First-principles data

| Formula | Space group | System | observed | Method | Remark | Highest phonon wavenumber at q = 0 (without LO–TO splitting) [cm-1] |
|---|---|---|---|---|---|---|
| ordered Rb₀.₈Cs₀.₂H | R3̄m, rhombohedral | - | - | PBEsol | without LO-TO splitting | 732 |
| Ni₂SrSb₂ | P3̄m1, trigonal | - | - | PET-OMat-S (machine-learned potential) | without LO-TO splitting | 225 |
| AgCd₃ | Cmmm, orthorhombic | - | - | PET-OMat-S (machine-learned potential) | without LO-TO splitting | 152 |
| ordered Nb₀.₅Ta₀.₅Mo₂ | Cmmm, orthorhombic | +4.5% shear deformation between [100] and [001] | - | HSE06 | without LO-TO splitting | 284 |
| B₂PSb | C2/m, monoclinic | - | - | PBEsol | without LO-TO splitting | 461 |
| Pb₆S₃SeTe₂ | C2/m, monoclinic | - | - | PBEsol | without LO-TO splitting | 187 |
| Ba2AuP | Fm-3m | - | - | PBEsol | without LO-TO splitting | 145 |
| wurtzite ZnO | P63mc | - | highest zone-centre phonon = 551.7 cm⁻¹ (single crystal, 10 K, inelastic neutron scattering) | r2SCAN | without LO-TO splitting | 544 |
| V₂NbC₂ | R3̄m, rhombohedral | - | - | r2SCAN | without LO-TO splitting | 625 |
| NbFrN₂ | Fd3̄m, cubic | - | - | PBEsol | without LO-TO splitting | 1062 |
| Sc₂MgB₆ | P6/mmm, hexagonal | - | - | HSE06 | without LO-TO splitting | 848 |
| 2H-niobium diselenide | - | +3% shear deformation between [11̄00] and [0001] | - | rVV10 | without LO-TO splitting | 281 |
| Cu₂Ir | P3̄m1, trigonal | - | - | r2SCAN | without LO-TO splitting | 252 |
| PdIr | P6̄m2, hexagonal | - | - | PBEsol | without LO-TO splitting | 214 |
| TeOF2 | P1 | - | - | r2SCAN+D3(BJ) | without LO-TO splitting | 751 |
| Cs₂GeP₂ | Ibam, orthorhombic | - | - | r2SCAN | without LO-TO splitting | 357 |
| InAg₂Ti | F4̄3m, cubic | - | - | PBEsol | without LO-TO splitting | 207 |
| GaAl₃Co₄Ge₄ | I4mm, tetragonal | - | - | r2SCAN | without LO-TO splitting | 368 |
| Zn2SiO4 | Pbam | - | - | PBEsol | without LO-TO splitting | 793 |
| BiIn₄ | P3̄m1, trigonal | [11̄00] axis strained uniaxially by +0.8% | - | MACE-MPA-0 (machine-learned potential) | without LO-TO splitting | 89 |
| CdSe (cadmium selenide) | R3m, rhombohedral | - | - | r2SCAN | without LO-TO splitting | 198 |
| RuB | P-6m2 | +3.6% biaxial strain in the (11-20) plane | - | PBEsol | without LO-TO splitting | 502 |
| NbZrLaO₆ | P312, trigonal | - | - | r2SCAN | without LO-TO splitting | 719 |
| Ga2Al3N5 | R3m | at 2 GPa | - | r2SCAN | without LO-TO splitting | 862 |